formula	space group	experiment	functional	bulk elastic modulus [GPa]
K3NaTeSeO6	P3	-	GGA-PBEsol	28
Li2GeSeS2	Cc	-	PET-MAD-S 1.6 (machine-learned potential)	34
Au2In2SnSb	Amm2	-	MACE-MPA-0 (machine-learned potential)	60
CsKY2Cd2N4	I-42m	-	r2SCAN meta-GGA	42
RuFeCoSi	F-43m	-	DFT-LDA	269
Sc4InN5	I4/mmm	-	GGA-PBE	189
rock-salt KH	-	bulk modulus 15.6 GPa (powder, high-pressure X-ray diffraction)	GGA-PBEsol	15
HfZrMo2W2	Imm2	-	SevenNet-0 (machine-learned potential)	205
diamond cubic Si	Fd-3m	bulk modulus 99 GPa (diamond)	MACE-MPA-0 (machine-learned potential)	86
Al5Sb3PAs	P1	-	MACE-MPA-0 (machine-learned potential)	61
CaCdZn2O4	Amm2	-	MACE-MPA-0 (machine-learned potential)	93
Sr2HfZrN4	C2/m	-	PET-OMAD-S (machine-learned potential)	158
HfZrSn2Se8	C2	-	PET-OMat-S+D3(BJ) (machine-learned potential)	20
Al4P2S3	P-6m2	-	GGA-PBE	80
BiSbSe2Te	C2/m	BiSbSe2Te (alloy, R-3m): bulk modulus 46.5 GPa (high-pressure X-ray diffraction)	SevenNet-0+D3(BJ) (machine-learned potential)	44
Hf2ZrPtS8	P-1	-	r2SCAN+D3(BJ)	37
rock-salt YP	Fm-3m	-	PET-OMat-S (machine-learned potential)	82
InAl3AsPSb2	Cm	-	SevenNet-l3i5 (machine-learned potential)	57
In4Sb3P	P-43m	-	GGA-PBEsol	47
Ru2RhCoAl4	P4/mmm	-	SevenNet-0 (machine-learned potential)	169
In3GaSb4	P-43m	-	WC	45
YSc2InN4	I4/mmm	-	GGA-PBEsol	189
TaNb2MoAs8	Cm	-	PET-OMAD-S (machine-learned potential)	132
GeSSe	Cc	-	PET-OMat-S (machine-learned potential)	16